{"compound": "Rh₂ZnB", "space_group": "P2₁/m", "method": "GGA-PBEsol", "V/N [Å3/atom]": 12}
{"compound": "Y2Sb", "space_group": "Pnma", "method": "SevenNet-l3i5 (machine-learned potential)", "remark": "doubtful: it relaxed to a cell whose proportions differ from the given one's by over 8%", "V/N [Å3/atom]": 29}
{"compound": "Nb₃As₂P", "space_group": "Imm2", "method": "r²SCAN", "V/N [Å3/atom]": 17}
{"compound": "Tl2GeF6", "space_group": "Fm-3m", "method": "GGA-PBEsol", "V/N [Å3/atom]": 17}
{"compound": "CrB4", "space_group": "Pnnm", "method": "r2SCAN+rVV10", "V/N [Å3/atom]": 7, "experiment": "CrB4 (Immm): volume 7.48 Å³/atom (293 K, diffraction)"}
{"compound": "RuBC", "space_group": "Amm2", "method": "HSE06", "V/N [Å3/atom]": 9}
{"compound": "BaMnP₂O₇", "space_group": "P1̄", "method": "HSE06", "V/N [Å3/atom]": 14}
{"compound": "La₂FeCoGe₄", "space_group": "Pm", "method": "MACE-MPA-0 (machine-learned potential)", "V/N [Å3/atom]": 20}
{"compound": "CdZn₂STeSe", "space_group": "Cm", "method": "GGA-PBEsol", "V/N [Å3/atom]": 25}
{"compound": "Ca2Au6Sb", "space_group": "P-3m1", "method": "SevenNet-l3i5 (machine-learned potential)", "V/N [Å3/atom]": 23}
{"compound": "Co3Ni2Al5", "space_group": "P4/mmm", "method": "r²SCAN", "V/N [Å3/atom]": 11}
{"compound": "Cd₂Ga₈P₈SeS", "space_group": "Pm", "method": "r²SCAN", "V/N [Å3/atom]": 21}